Simulation summary

Crystal; Space group; Case; Method; Remark; Result; observed
hexagonal TiNbN2; P-6m2, no. 187; -; PET-OMAD-S (machine-learned potential); without LO-TO splitting; highest zone-center phonon frequency 626 cm-1; -
hexagonal Ti2AlN; P63/mmc, no. 194; biaxial ε∥ = +1%, (0001) plane; DFT (r2SCAN); -; "density of states within about 0.2 eV of the Fermi level 0.451 states/eV per atom; energy relative to the unstrained cell 2.729 meV/atom; mean in-plane stress, positive in tension 3.432 GPa"; -
hexagonal KZnP; P63/mmc, no. 194; -; PET-OMAD-S (machine-learned potential); -; volume 24 Å³/atom; volume = 24.48 Å³/atom (diffraction)
hexagonal AgGa; P-6m2, no. 187; -; DFT (PBEsol); -; resistivity times mean free path, ρλ (along c) 10.22 10⁻¹⁶ Ω m²; -